Benchmark for Cs4Ga2Se5 (P-1)

Volume
- calculated, r2SCAN+rVV10: 35.44 Å³/atom
- lab: 36.44 Å³/atom (diffraction)